When HgMg2Zn2SeTe4 (Cm) is calculated with optPBE-vdW (remark: doubtful: it includes the strain energy of another functional's geometry), the heat of formation is -0.60 eV per atom. We ran HISS on Na2MnS2 (Ibam) (lattice parameters set to Na2CoS2 values) (remark: doubtful: it relaxed to a cell whose proportions differ from the given one's by over 8%) and found that its total magnetic moment per atom is 1.00 μB/atom. When In2Ga2AsSb3 (R-3m) (uniaxial strain ∥ [0001]: -2.25%) is calculated with DFT-PBEsol, the volume per atom is 24.0 Å^3/atom. When In5Zn (Pmma) is calculated with DFT-r2SCAN, the heat of formation is 0.05 eV per atom. We ran BEEF-vdW on fluorite-type PtAl2 (Fm-3m) and found that its calculated bandgap is 0.00 eV. Measurements on PtAl2 (Fm-3m) find a band gap of 0 eV (a metal, no gap). When Cd3ZnS3Te (P3m1) (uniaxial strain ∥ [11-20]: -1%) is calculated with N12, the volume per atom is 25.5 Å^3/atom. We ran MACE-MPA-0 (machine-learned potential) on Fe5PtPdNi (Imma) and found that its heat of formation is -0.04 eV per atom. When Zn6S2Te3Se (P1) (under 1 GPa pressure) is calculated with DFT-HSE06, the volume per atom is 24.3 Å^3/atom. We ran DFT-r2SCAN on Sr2MnGe2OS6 (P-421m) (spins ferromagnetic) and found that its heat of formation is -1.49 eV per atom. When C12H8O2S (C2/c) is calculated with r2SCAN+D3(BJ), the conduction-band effective mass is 3.60 m0. When VSn2S5Se (P3m1) is calculated with HSEsol, the total magnetic moment per atom is 0.12 μB/atom. When LuTaSe4 (P2/c) (+1.8% [001]/[010] shear strain) is calculated with DFT-PBEsol, the conduction-band effective mass is 1.30 m0. We ran MVS on InAl2P2As (P3m1) (lattice parameters set to GaAl2P2As values) and found that its directionally averaged hole effective mass (harmonic mean) is 0.393 m0. When FeAgCu2 (I-4m2) is calculated with DFT-r2SCAN, the heat of formation is 0.27 eV per atom. We ran DFT-r2SCAN on In3AlSb4 (R-3m) and found that its volume per atom is 27.1 Å^3/atom. When NiAlGe (F-43m) is calculated with RPA@r2SCAN, the heat of formation is -0.39 eV per atom. When Ga6PAs5 (C2) (uniaxial strain ∥ [100]: +3%) is calculated with DFT (LDA), the calculated minimum direct energy gap is 0.202 eV. When Ge3Si3C4 (R3m) is calculated with rev-vdW-DF2, the DOS near E_F (about ±0.2 eV) is 0.222 states/eV per atom. We ran DFT-PBEsol on Bi3RuSc2O9 (P-3m1) and found that its heat of formation is -1.76 eV per atom. When La2STeH2 (P-3m1) (+3% uniaxial strain along [1-100], other dimensions held) is calculated with DFT-HSE06, the calculated minimum direct energy gap is 2.494 eV, the directionally averaged hole effective mass (harmonic mean) is 0.675 m0, the strain-induced change in total energy is 7.456 meV atom⁻¹ and the uniaxial stress (tension positive) is 3.944 GPa. We ran AM05 on Hf2FeAl (P4/mmm) (spins 120° spiral) and found that its total magnetic moment per atom is 0.00 μB/atom. We ran r2SCAN+rVV10 on NaSnBr3 (P1) and found that its directionally averaged hole effective mass (harmonic mean) is 2.600 m0. When Ge2Bi2S5 (P-3m1) (+2.4% biaxial strain in the (0001) plane, other dimensions held) is calculated with rev-vdW-DF2, the strong-absorption onset (α = 10 μm⁻¹) is 1.461 eV, the R(589 nm) is 53.18 %, the optical constant n at 589 nm is 5.716, the k at 589 nm is 1.930, the optical constant n at 193 nm is 0.773 and the k at 193 nm is 1.399. We ran DFT-r2SCAN on Sr3Zr2Se7 (I4/mmm) and found that its crystallographic density D_x is 4.726 g/cc, its mean nearest-neighbour (NN) spacing is 2.767 Å, its lattice parameter along the a axis is 5.206 Å, its lattice parameter c is 25.88 Å and its ⟨d_NN⟩ (Zr site, 5-fold coordination) is 2.605 Å. When Ta3Sc2S6 (R32) is calculated with DFT-HSE06, the volume per atom is 17.3 Å^3/atom. When LaGaOSe2 (P4/nmm) is calculated with DFT-PBEsol, the heat of formation is -1.81 eV per atom. When Zn2AlBiO6 (R3) is calculated with DFT-PBEsol, the strong-absorption onset (α = 10 μm⁻¹) is 1.928 eV, the R(589 nm) is 27.31 %, the optical constant n at 589 nm is 2.965, the k at 589 nm is 0.771, the optical constant n at 193 nm is 2.217 and the k at 193 nm is 0.703. When PuSb (Fm-3m) is calculated with TM, the DOS near E_F (about ±0.2 eV) is 2.296 states/eV per atom, the average Fermi velocity is 0.967 10⁵ m/s, the spin polarization near E_F is 96.37 %, the largest local magnetic moment (spin contribution) is 4.988 Bohr magnetons and the total-energy difference E − E_Pm-3m is 21.03 meV atom⁻¹. Experiment gives it an ordered moment of 0.75 μB (for Pu, at a low temperature, by neutron diffraction, on a single crystal). We ran DFT (LDA) on W2Ir6SiGe3 (I4mm) (remark: doubtful: it includes the strain energy of another functional's geometry) and found that its heat of formation is -0.16 eV per atom. When Ta3Si (I-4) is calculated with DFT-PBEsol, the volume per atom is 16.6 Å^3/atom. We ran HSE06+D3(BJ) on C18Br6 (Fdd2) (at 4.5 GPa) and found that its calculated minimum direct energy gap is 1.881 eV. We ran DFT-r2SCAN on Zn2V3MnO8 (R-3m) ((0001) biaxial strain, ε = -0.75%) and found that its total magnetic moment per atom is 0.71 μB/atom.